Relaxed structures from a DFT study of Mo on Sn's site in SnO2 (P42/mnm)

They can include metastable forms and reference structures, such as a clean host or a free molecule. Learned potentials proposed many of the starting structures, and made any amorphous part.

A periodic cell (MoO48Sn23, charge +1, net moment 1 μB), relaxed in DD-RSH-CAM with forces of up to 0.17 eV/Å left:
72
Lattice="9.5187 0 0 0 9.5187 0 0 0 9.6027" pbc="T T T"
O 8.633 0.887 1.524
O 0.888 8.632 1.525
O 3.822 0.911 1.592
Sn 2.378 2.378 1.614
Sn 7.135 2.385 1.593
O 0.912 3.821 1.592
O 5.676 3.844 1.592
O 3.845 5.675 1.592
O 8.609 5.697 1.592
Sn 2.386 7.134 1.592
Sn 7.142 7.142 1.613
O 5.698 8.608 1.592
Sn 0.001 0 3.206
Sn 4.76 0 3.197
O 1.452 1.452 3.194
O 6.236 1.45 3.189
O 3.298 3.297 3.201
O 8.07 3.284 3.188
Sn 0.001 4.759 3.197
Sn 4.76 4.759 3.199
O 1.451 6.235 3.189
O 6.222 6.222 3.2
O 3.285 8.068 3.188
O 8.068 8.067 3.194
O 3.844 0.922 4.8
O 8.601 0.919 4.8
Sn 2.38 2.379 4.8
Sn 7.14 2.38 4.8
O 0.923 3.843 4.8
O 5.681 3.839 4.8
O 3.84 5.68 4.8
O 8.597 5.675 4.8
Sn 2.381 7.139 4.8
Sn 7.141 7.14 4.8
O 0.92 8.6 4.8
O 5.676 8.597 4.8
Sn 0.001 0 6.394
Sn 4.76 0 6.402
O 1.452 1.451 6.406
O 6.235 1.45 6.411
O 3.298 3.297 6.399
O 8.069 3.284 6.411
Sn 0.001 4.759 6.402
Sn 4.76 4.759 6.401
O 1.451 6.235 6.411
O 6.223 6.222 6.399
O 3.285 8.069 6.411
O 8.069 8.067 6.406
O 3.822 0.91 8.008
Sn 2.378 2.377 7.986
Sn 7.135 2.385 8.007
O 0.912 3.821 8.008
O 5.676 3.844 8.008
O 3.845 5.675 8.008
O 8.609 5.697 8.008
Sn 2.386 7.134 8.007
Sn 7.142 7.142 7.986
O 5.699 8.608 8.008
O 8.632 0.887 8.075
O 0.888 8.632 8.075
Mo 0.001 0 9.601
Sn 4.76 0 9.601
O 1.374 1.373 9.601
O 6.218 1.464 9.601
O 3.27 3.269 9.601
O 8.056 3.301 9.601
Sn 0.001 4.759 9.601
Sn 4.76 4.759 9.601
O 1.464 6.218 9.601
O 6.251 6.25 9.601
O 3.302 8.055 9.601
O 8.147 8.146 9.601

A periodic cell (MoO48Sn23), relaxed in DD-RSH-CAM with forces of up to 0.10 eV/Å left:
72
Lattice="9.5187 0 0 0 9.5187 0 0 0 9.6027" pbc="T T T"
O 3.827 0.911 1.595
O 8.614 0.903 1.597
Sn 2.371 2.37 1.607
Sn 7.155 2.365 1.595
O 0.911 3.827 1.596
O 5.681 3.838 1.591
O 3.839 5.68 1.591
O 8.609 5.692 1.595
Sn 7.15 7.149 1.606
Sn 2.366 7.154 1.595
O 0.904 8.614 1.597
O 5.693 8.608 1.595
Sn 0.001 0 3.203
Sn 4.761 0 3.201
O 1.467 1.467 3.204
O 6.22 1.459 3.198
O 3.302 3.301 3.196
O 8.061 3.3 3.198
Sn 0.001 4.76 3.201
Sn 4.761 4.76 3.194
O 1.46 6.219 3.198
O 6.219 6.218 3.195
O 3.301 8.06 3.198
O 8.053 8.052 3.205
O 3.846 0.924 4.8
O 8.599 0.922 4.8
Sn 2.387 2.386 4.8
Sn 7.139 2.381 4.8
O 0.925 3.846 4.8
O 5.679 3.841 4.8
O 3.842 5.678 4.8
O 8.595 5.674 4.8
Sn 2.382 7.138 4.8
Sn 7.134 7.133 4.8
O 0.923 8.598 4.8
O 5.675 8.595 4.8
Sn 0.001 0 6.397
Sn 4.76 0 6.399
O 1.468 1.466 6.395
O 6.22 1.459 6.401
O 3.302 3.301 6.404
O 8.061 3.3 6.402
Sn 0.001 4.76 6.399
Sn 4.761 4.76 6.406
O 1.46 6.219 6.402
O 6.219 6.218 6.405
O 3.301 8.059 6.402
O 8.053 8.052 6.395
O 3.827 0.91 8.004
O 8.614 0.903 8.002
Sn 2.371 2.37 7.993
Sn 7.155 2.365 8.004
O 0.912 3.827 8.005
O 5.681 3.838 8.009
O 3.839 5.68 8.009
O 8.609 5.692 8.004
Sn 7.15 7.149 7.994
Sn 2.366 7.154 8.004
O 0.904 8.613 8.002
O 5.693 8.608 8.004
Mo 0.002 0.001 9.601
Sn 4.76 0 9.601
O 1.396 1.396 9.601
O 6.215 1.462 9.601
O 3.274 3.273 9.601
O 8.058 3.304 9.601
Sn 0.001 4.76 9.601
Sn 4.761 4.759 9.601
O 1.463 6.214 9.601
O 6.246 6.245 9.601
O 3.305 8.057 9.601
O 8.123 8.122 9.601

A periodic cell (MoO48Sn23, net moment 2 μB), relaxed in DD-RSH-CAM with forces of up to 0.12 eV/Å left:
72
Lattice="9.5187 0 0 0 9.5187 0 0 0 9.6027" pbc="T T T"
O 3.832 0.914 1.596
O 8.607 0.912 1.582
Sn 2.373 2.372 1.598
Sn 7.146 2.374 1.595
O 0.915 3.831 1.596
O 5.68 3.84 1.596
O 3.841 5.679 1.596
O 8.606 5.687 1.596
Sn 2.375 7.145 1.596
Sn 7.148 7.146 1.598
O 0.915 8.605 1.585
O 5.689 8.605 1.596
Sn 0.002 -0.001 3.192
Sn 4.761 0 3.198
O 1.462 1.461 3.2
O 6.221 1.46 3.197
O 3.299 3.298 3.195
O 8.06 3.298 3.197
Sn 0.001 4.759 3.198
Sn 4.76 4.76 3.199
O 1.461 6.22 3.198
O 6.222 6.221 3.195
O 3.3 8.058 3.198
O 8.059 8.058 3.2
O 3.842 0.92 4.8
O 8.603 0.917 4.799
Sn 2.384 2.382 4.8
Sn 7.142 2.378 4.8
O 0.922 3.842 4.8
O 5.681 3.839 4.8
O 3.84 5.68 4.8
O 8.599 5.677 4.8
Sn 2.379 7.141 4.8
Sn 7.137 7.136 4.8
O 0.918 8.602 4.801
O 5.678 8.598 4.8
Sn 0 0.001 6.407
Sn 4.76 0 6.401
O 1.462 1.461 6.4
O 6.221 1.46 6.402
O 3.299 3.298 6.404
O 8.059 3.299 6.402
Sn 0.001 4.76 6.401
Sn 4.76 4.759 6.4
O 1.461 6.22 6.403
O 6.222 6.221 6.405
O 3.299 8.059 6.403
O 8.059 8.058 6.4
O 3.832 0.914 8.004
O 8.606 0.913 8.015
Sn 2.373 2.373 8.001
Sn 7.146 2.374 8.003
O 0.915 3.831 8.004
O 5.68 3.84 8.004
O 3.841 5.679 8.003
O 8.606 5.688 8.004
Sn 2.375 7.145 8.004
Sn 7.147 7.147 8.001
O 0.913 8.607 8.018
O 5.689 8.605 8.004
Mo 0.001 0.001 9.601
Sn 4.76 0 9.601
O 1.421 1.421 9.601
O 6.215 1.463 9.601
O 3.288 3.287 9.601
O 8.057 3.304 9.601
Sn 0.001 4.759 9.601
Sn 4.76 4.76 9.601
O 1.464 6.215 9.601
O 6.232 6.232 9.601
O 3.305 8.056 9.601
O 8.099 8.098 9.601
